First-principles data

crystal & space group & case & theory & remark & result & observed \\
\hline
tetragonal spinel Mn3O4 & - & - & B3LYP & the highest polar mode's & TO phonon at Γ 587 cm⁻¹ & - \\
wurtzite-derived Zn2PN3 & - & - & r²SCAN-L & - & theoretical least direct gap 3.46 eV & - \\
VCuRb2S4 & Fddd, #70 & geometry: r2SCAN-rVV10 & CAM-B3LYP & - & theoretical least direct gap 5.39 eV & - \\
Fe2Ge3 & P-4c2, #116 & - & MS2 & - & lattice constant a 5.470 Å; lattice constant c 8.911 Å & a = 5.585, c = 8.94 Å \\